{"formula": "ThCr2Si2-type As2BaRh2", "xc": "GGA-PBEsol", "ωln [meV]": 12.8, "London magnetic penetration depth of the defect-free crystal [nm]": 58, "clean-limit coherence length [nm]": 641, "superconducting gap anisotropy on the Fermi surface [%]": 113, "λep⟨(ħω)²⟩ [meV²]": 122}
{"formula": "ZrTiTe2", "sg": "P-6m2", "case": "element: Te", "xc": "PBEsol, harmonic", "softest optical mode frequency at q = 0 in GGA-PBEsol (negative if unstable) [cm^-1]": 122, "GGA-PBEsol frequency of the top Gamma-point phonon excluding the LO shift [cm^-1]": 250, "lowest cell-doubling zone-boundary phonon frequency from PBEsol (imaginary frequencies given as negative) [cm^-1]": 77, "PBEsol minimum phonon frequency ω_min (negative if imaginary, otherwise set to 0) [cm^-1]": 0, "maximum phonon frequency (PBEsol) [cm^-1]": 270, "average phonon frequency (PBEsol) [cm^-1]": 170}
{"formula": "hexagonal Ga2Mg6Ni", "sg": "#189", "case": "non-spin-polarized", "xc": "r²SCAN", "formation energy from the elements [eV atom⁻¹]": -0.14}
{"formula": "ZnCl2", "sg": "Pna21", "xc": "r2SCAN+D4", "volume per atom [A^3/atom]": 24.7, "observed": "ZnCl2 (P21/c): volume = 25.10 Å³/atom (diffraction)"}
{"formula": "monoclinic Ag4Cl5I", "sg": "#12", "xc": "r²SCAN", "formation energy from the elements [eV atom⁻¹]": -0.54}
{"formula": "tetragonal BrCsF2", "sg": "#123", "xc": "HSE", "high-frequency dielectric constant": 2.27, "minimum optical phonon frequency at q = 0 [cm^-1]": 47, "max. Gamma-point phonon frequency (incl. LO/TO splitting) [cm^-1]": 511}
{"formula": "tetragonal P2Si", "sg": "#113", "xc": "HSE", "calculated minimum direct energy gap [eV]": 2.32, "density ρ [g/cc]": 2.34, "observed": "P2Si (orthorhombic layered, Pnma): smallest direct gap = 2.26 eV (polarisation-resolved reflectance contrast)"}
{"formula": "monoclinic AlSiTc", "sg": "#12", "xc": "r2SCAN+rVV10, averaged at 300 K", "avg. mh* [m₀]": 0.53}
{"formula": "tetragonal CuNaO", "sg": "#139", "xc": "HSE", "calculated band gap [eV]": 2.64}
{"formula": "tetragonal Cl6CsHg2Sc", "sg": "#119", "xc": "HSE", "calculated band gap [eV]": 2.80}
{"formula": "monoclinic O4SnTi", "sg": "#13", "xc": "r²SCAN", "density ρ [g/cc]": 5.79, "ΔE vs. competing phases [meV atom⁻¹]": 21, "cohesive energy per atom [eV atom⁻¹]": 5.80}
{"formula": "orthorhombic AgBiBr4", "sg": "#74", "xc": "HSE", "calculated band gap [eV]": 2.43}